Task: estimate the DFT (r2SCAN) result for Cd3ZnSeSTe2 [Cm].
Answer: G_Hill 17.15 GPa, VRH-averaged elastic modulus E 46.14 GPa, highest zone-center phonon frequency of the computed cell 252.1 1/cm, mixing enthalpy with respect to Cmm2 Cd3ZnSe2Te2 and Cmm2 Cd3ZnS2Te2 0.882 meV atom⁻¹, Poisson's ratio (Voigt–Reuss–Hill average) 0.345 and speed of sound (longitudinal, polycrystalline) 3.647 km s⁻¹

Task: estimate the EAM (force field) result for Mg2Co [No. 180] (remark: doubtful: it relaxed to a cell whose proportions differ from the given one's by over 8%).
Answer: G_Hill 19.55 GPa, VRH-averaged elastic modulus E 53.39 GPa, elastic stiffness c11 96.04 GPa, elastic stiffness c12 50.72 GPa, elastic stiffness c13 52.14 GPa and elastic stiffness c33 95.11 GPa

Q: What does GFN1-xTB (tight binding) give for Si4GeSn3 [R3m]?
A: The G_Hill is 25.09 GPa, the VRH-averaged elastic modulus E is 66.54 GPa, the elastic stiffness c11 is 96.60 GPa, the elastic stiffness c12 is 45.64 GPa, the elastic stiffness c13 is 43.69 GPa and the elastic stiffness c33 is 115.6 GPa.

Task: estimate the PET-OMAD-S (machine-learned potential) result for Cu2BiSbS4 [No. 31].
Answer: G_Hill 25.35 GPa, VRH-averaged elastic modulus E 66.29 GPa, highest zone-center phonon frequency of the computed cell 333.6 1/cm, mixing enthalpy with respect to Pnma CuBiS2 and Pnma CuSbS2 1.230 meV atom⁻¹, Poisson's ratio (Voigt–Reuss–Hill average) 0.307 and speed of sound (longitudinal, polycrystalline) 3.926 km s⁻¹

Q: What does PET-OMat-S (machine-learned potential) give for Au3Y3SeS5 [No. 146]?
A: The G_Hill is 12.11 GPa, the VRH-averaged elastic modulus E is 33.40 GPa, the highest zone-center phonon frequency of the computed cell is 292.3 1/cm, the Poisson's ratio (Voigt–Reuss–Hill average) is 0.379, the speed of sound (longitudinal, polycrystalline) is 3.211 km s⁻¹ and the polycrystalline transverse sound velocity is 1.417 km s⁻¹.

Task: estimate the EAM (force field) result for Fe2PtPd [No. 47].
Answer: G_Hill 57.69 GPa, VRH-averaged elastic modulus E 157.0 GPa, Poisson's ratio (Voigt–Reuss–Hill average) 0.360, speed of sound (longitudinal, polycrystalline) 4.475 km s⁻¹, polycrystalline transverse sound velocity 2.091 km s⁻¹ and elastic Debye temperature θD 298.1 K

Task: estimate the PET-OMAD-S+D3(BJ) (machine-learned potential) result for ordered LiZn0.75Cd0.25P [No. 215].
Answer: G_Hill 52.33 GPa, VRH-averaged elastic modulus E 127.2 GPa, highest zone-center phonon frequency of the computed cell 441.8 1/cm, mixing enthalpy with respect to F-43m LiZnP and F-43m LiCdP 8.535 meV atom⁻¹, Poisson's ratio (Voigt–Reuss–Hill average) 0.215 and speed of sound (longitudinal, polycrystalline) 5.880 km s⁻¹

Q: What does MACE-MPA-0 (machine-learned potential) give for Zr2Pt2SiGe3 [Pmm2]?
A: The G_Hill is 53.52 GPa, the VRH-averaged elastic modulus E is 141.2 GPa, the highest zone-center phonon frequency of the computed cell is 251.3 1/cm, the Poisson's ratio (Voigt–Reuss–Hill average) is 0.319, the speed of sound (longitudinal, polycrystalline) is 4.538 km s⁻¹ and the polycrystalline transverse sound velocity is 2.341 km s⁻¹.

Q: What does MACE-MPA-0 (machine-learned potential) give for Ti3GeAs4O2 [P1] (remark: doubtful)?
A: The G_Hill is 9.15 GPa, the VRH-averaged elastic modulus E is 21.49 GPa, the highest zone-center phonon frequency of the computed cell is 644.4 1/cm, the Poisson's ratio (Voigt–Reuss–Hill average) is 0.174, the speed of sound (longitudinal, polycrystalline) is 2.381 km s⁻¹ and the polycrystalline transverse sound velocity is 1.496 km s⁻¹.

Q: What does SevenNet-0 (machine-learned potential) give for Nb3Co8 [No. 12]?
A: The G_Hill is 47.26 GPa and the VRH-averaged elastic modulus E is 131.4 GPa.

Q: What does PET-OMAD-S+D3(BJ) (machine-learned potential) give for ordered Al0.75In0.25As0.5Sb0.5 [No. 42]?
A: The G_Hill is 27.95 GPa, the VRH-averaged elastic modulus E is 72.47 GPa, the highest zone-center phonon frequency of the computed cell is 349.5 1/cm and the mixing enthalpy with respect to P-4m2 In2AsSb and P-4m2 Al2AsSb is 1.140 meV atom⁻¹.

Q: What does PET-OMAD-S (machine-learned potential) give for GaAlSe3 [No. 161]?
A: The G_Hill is 29.48 GPa, the VRH-averaged elastic modulus E is 78.29 GPa, the elastic stiffness c11 is 127.2 GPa, the elastic stiffness c12 is 59.15 GPa, the elastic stiffness c13 is 46.07 GPa and the elastic stiffness c33 is 125.8 GPa.

Q: What does PET-OMat-S (machine-learned potential) give for Fe2PtNi [No. 47]?
A: The G_Hill is 84.33 GPa, the VRH-averaged elastic modulus E is 218.4 GPa, the Poisson's ratio (Voigt–Reuss–Hill average) is 0.295, the speed of sound (longitudinal, polycrystalline) is 4.918 km s⁻¹, the polycrystalline transverse sound velocity is 2.653 km s⁻¹ and the elastic Debye temperature θD is 378.3 K.

Task: estimate the PBE+D3(BJ) result for ordered ZrSSe0.5Te0.5 [No. 6].
Answer: G_Hill 22.64 GPa and VRH-averaged elastic modulus E 55.29 GPa

Task: estimate the DFT (LDA) result for cubic boron monoarsenide [No. 216].
Answer: G_Hill 135.4 GPa, VRH-averaged elastic modulus E 309.1 GPa, elastic stiffness c11 288.9 GPa, elastic stiffness c12 70.77 GPa, elastic stiffness c44 156.5 GPa and Poisson's ratio (Voigt–Reuss–Hill average) 0.141
As measured, BAs (F-43m) has a shear modulus of 128 GPa (cubic), a Young's modulus of 388 GPa (cubic, single crystal), a C11 of 285 GPa (zinc blende, single crystal, surface acoustic waves and picosecond ultrasonics), a C12 of 79.5 GPa (zinc blende, single crystal, from C11 and literature bulk modulus), a C44 of 149 GPa (zinc blende, single crystal, 300 K, picosecond ultrasonics with literature bulk modulus) and a Poisson's ratio of 0.22 (cubic).

Task: estimate the MACE-MPA-0 (machine-learned potential) result for zirconium orthogermanate [No. 65].
Answer: G_Hill 96.34 GPa and VRH-averaged elastic modulus E 248.4 GPa

Q: What does EAM (force field) give for FeCo2Pd5 [No. 6]?
A: The G_Hill is 57.42 GPa, the VRH-averaged elastic modulus E is 156.8 GPa and the highest zone-center phonon frequency of the computed cell is 249.1 1/cm.

Q: What does DFT-PBE give for ordered Zn0.75Cd0.25Se [No. 215]?
A: The G_Hill is 22.30 GPa, the VRH-averaged elastic modulus E is 58.66 GPa, the elastic stiffness c11 is 71.60 GPa, the elastic stiffness c12 is 43.69 GPa, the elastic stiffness c44 is 30.53 GPa and the Poisson's ratio (Voigt–Reuss–Hill average) is 0.316.

Task: estimate the DFT-PBE result for In2GaSb3 [No. 119].
Answer: G_Hill 20.90 GPa, VRH-averaged elastic modulus E 53.16 GPa, elastic stiffness c11 69.62 GPa, elastic stiffness c12 17.54 GPa, elastic stiffness c13 29.15 GPa and elastic stiffness c33 58.41 GPa

Q: What does SevenNet-l3i5 (machine-learned potential) give for LuIn3Al4O12 [No. 146]?
A: The G_Hill is 91.41 GPa, the VRH-averaged elastic modulus E is 231.2 GPa, the highest zone-center phonon frequency of the computed cell is 696.0 1/cm, the mixing enthalpy with respect to R3c LuAlO3 and R3c InAlO3 is 3.979 meV atom⁻¹, the Poisson's ratio (Voigt–Reuss–Hill average) is 0.264 and the speed of sound (longitudinal, polycrystalline) is 6.640 km s⁻¹.

Task: estimate the SevenNet-l3i5 (machine-learned potential) result for K4CuAlF8 [No. 12].
Answer: G_Hill 14.52 GPa and VRH-averaged elastic modulus E 37.85 GPa

Q: What does PET-OMat-S (machine-learned potential) give for Li3InGa [No. 160]?
A: The G_Hill is 25.98 GPa, the VRH-averaged elastic modulus E is 62.31 GPa, the elastic stiffness c11 is 83.64 GPa, the elastic stiffness c12 is 14.05 GPa, the elastic stiffness c13 is 7.44 GPa and the elastic stiffness c33 is 85.67 GPa.

Q: What does PET-MAD-S 1.6 (machine-learned potential) give for B2 MgAu [No. 221]?
A: The G_Hill is 29.06 GPa, the VRH-averaged elastic modulus E is 77.34 GPa, the elastic stiffness c11 is 92.19 GPa, the elastic stiffness c12 is 68.05 GPa, the elastic stiffness c44 is 51.61 GPa and the Poisson's ratio (Voigt–Reuss–Hill average) is 0.331.

Task: estimate the SevenNet-l3i5 (machine-learned potential) result for Ta4NbC5 [I4/mmm].
Answer: G_Hill 158.7 GPa, VRH-averaged elastic modulus E 408.6 GPa, elastic stiffness c11 520.2 GPa, elastic stiffness c12 286.7 GPa, elastic stiffness c13 151.8 GPa and elastic stiffness c33 659.6 GPa

Task: estimate the DFT-PBEsol result for ordered HgSe0.25Te0.25S0.5 [No. 25] (remark: doubtful).
Answer: G_Hill 13.46 GPa, VRH-averaged elastic modulus E 37.19 GPa, Poisson's ratio (Voigt–Reuss–Hill average) 0.381, speed of sound (longitudinal, polycrystalline) 2.995 km s⁻¹, polycrystalline transverse sound velocity 1.313 km s⁻¹ and elastic Debye temperature θD 144.4 K

Q: What does SevenNet-l3i5 (machine-learned potential) give for KYF4 [R-3m]?
A: The G_Hill is 26.91 GPa, the VRH-averaged elastic modulus E is 68.20 GPa, the elastic stiffness c11 is 97.54 GPa, the elastic stiffness c12 is 43.10 GPa, the elastic stiffness c13 is 24.49 GPa and the elastic stiffness c33 is 71.16 GPa.

Task: estimate the PET-OMat-S (machine-learned potential) result for TiMoGeSi3 [C2].
Answer: G_Hill 116.5 GPa and VRH-averaged elastic modulus E 282.8 GPa

Task: estimate the GFN1-xTB (tight binding) result for SnPbSi2Ge4 [No. 82].
Answer: G_Hill 29.69 GPa, VRH-averaged elastic modulus E 77.93 GPa, highest zone-center phonon frequency of the computed cell 335.4 1/cm, Poisson's ratio (Voigt–Reuss–Hill average) 0.312, speed of sound (longitudinal, polycrystalline) 4.508 km s⁻¹ and polycrystalline transverse sound velocity 2.355 km s⁻¹

Task: estimate the DFT (LDA) result for scandium orthotantalate [No. 7].
Answer: G_Hill 105.6 GPa and VRH-averaged elastic modulus E 268.3 GPa

Q: What does PET-OMAD-S (machine-learned potential) give for ordered Sn0.5Si2Ge0.5C2 [No. 8]?
A: The G_Hill is 106.5 GPa, the VRH-averaged elastic modulus E is 260.8 GPa, the highest zone-center phonon frequency of the computed cell is 838.7 1/cm, the mixing enthalpy with respect to Cm SnSi4Ge5 and Cm SnSi4C5 is 161.7 meV atom⁻¹, the Poisson's ratio (Voigt–Reuss–Hill average) is 0.225 and the empirically predicted hardness HV is 16.08 GPa.

Q: What does DFT (LDA) give for ordered InSb0.75P0.25 [No. 215] (remark: doubtful)?
A: The G_Hill is 19.26 GPa, the VRH-averaged elastic modulus E is 51.30 GPa, the elastic stiffness c11 is 69.08 GPa, the elastic stiffness c12 is 41.76 GPa, the elastic stiffness c44 is 24.24 GPa and the highest zone-center phonon frequency of the computed cell is 280.1 1/cm.

Q: What does GFN1-xTB (tight binding) give for ordered Si0.5Sn0.125Ge0.375 [No. 42]?
A: The G_Hill is 36.09 GPa, the VRH-averaged elastic modulus E is 93.97 GPa and the mixing enthalpy with respect to Pmma SiGe and Pmma SiSn is -85.01 meV atom⁻¹.